Computed values

Sn₂ZrTiO₄S₂ (space group #107) was studied in DFT-LDA, where its volume per atom equals 16 Å³/atom.
Within DFT (PBEsol), Ti₄NbN₅ (space group #166) is found to have a volume per atom of 10 Å³/atom.
Within DFT (PBE), MoCo₂ (space group #227) is found to have a volume per atom of 12 Å³/atom.
Within DFT (r2SCAN), Ga2Pb (space group P-3m1) is found to have a volume per atom of 24 Å³/atom.
Cd (space group #191) was studied in SCAN, where its volume per atom equals 22 Å³/atom. As measured, Cd (P63/mmc) has a volume of 21.59 Å³/atom (diffraction).
Sc2ZnSi (space group P4/mmm) (at 4.5 GPa) was studied in PET-OMAD-S (machine-learned potential) (remark: doubtful: it relaxed to a cell whose proportions differ from the given one's by over 8%), where its volume per atom equals 17 Å³/atom.
Within DFT (r2SCAN), Cd₃O₂Se (space group #164) is found to have a volume per atom of 16 Å³/atom.
FeCoNi₂ (space group #12) was studied in DFT (PBE), where its volume per atom equals 11 Å³/atom.
Within SevenNet-l3i5+D3(BJ) (machine-learned potential), calcite-type SrCO3 (space group R-3c) (-3% uniaxial strain along [1-100]) is found to have a volume per atom of 14 Å³/atom. As measured, unstrained SrCO3 (Pnma) has a volume of 12.84 Å³/atom (diffraction).
Ti₃ZrNb₂N₆ (space group #156) was studied in PET-OMat-S (machine-learned potential), where its volume per atom equals 11 Å³/atom.
InAl₃PAs₃ (space group #6) was studied in PET-OMAD-S (machine-learned potential), where its volume per atom equals 23 Å³/atom.
Y₂In₃GaN₆ (space group #8) was studied in DFT (PBEsol), where its volume per atom equals 15 Å³/atom.
Within rev-vdW-DF2, Ni₂AsCl (space group #99) is found to have a volume per atom of 17 Å³/atom.
Within LAK, SnGeSi₂O₈ (space group #35) is found to have a volume per atom of 9 Å³/atom.
Rb3Cl2I (space group P-6m2) was studied in MACE-MPA-0+D3(BJ) (machine-learned potential), where its volume per atom equals 39 Å³/atom.
Within PET-OMAD-S (machine-learned potential), Tl₅AlBi₆ (space group #139) is found to have a volume per atom of 29 Å³/atom.
Within PET-MAD-S 1.6 (machine-learned potential), Li₂FCl (space group #123) is found to have a volume per atom of 13 Å³/atom.
Within SevenNet-l3i5 (machine-learned potential), Si₂GeO₆ (space group #21) is found to have a volume per atom of 15 Å³/atom.
Within PET-OMAD-S (machine-learned potential), Cs₂TaVS₆ (space group #225) is found to have a volume per atom of 22 Å³/atom.
AlNbO₄ (space group #115) (at 6 GPa) was studied in optB88-vdW, where its volume per atom equals 10 Å³/atom.
Within PBE+D3(BJ), Ga₂SeS (space group #11) is found to have a volume per atom of 22 Å³/atom.
HfZr₂Se₆ (space group #12) (+0.8% [100] uniaxial strain) was studied in PBE+D3(BJ), where its volume per atom equals 24 Å³/atom.
Within RPBE, zinc-blende ZnSe (-1% [111] uniaxial strain) is found to have a volume per atom of 24 Å³/atom. When unstrained ZnSe (F-43m) is measured, the volume is 22.55 Å³/atom (diffraction).
Within DFT (PBEsol), Ga₅AlN₆ (space group #156) ((0001)-plane biaxial strain: +1.2%) is found to have a volume per atom of 11 Å³/atom.